DFT results

Within MS2, cubic SrTiO3 [Pm-3m] is found to have an elastic constant C33 of 351 GPa, an elastic constant C44 of 120 GPa and an elastic constant C66 of 120 GPa. Measurements on it find a C44 of 123.6 GPa (cubic, single crystal). Within BLYP, orthorhombic LuFeO3 [Pnma] is found to have a spin moment of Fe of 3.53 μB. Experiment gives LuFeO3 (P63cm) an ordered moment of 2.84 μB (for Fe, at 6 K, by neutron diffraction, on a bulk sol-gel sample).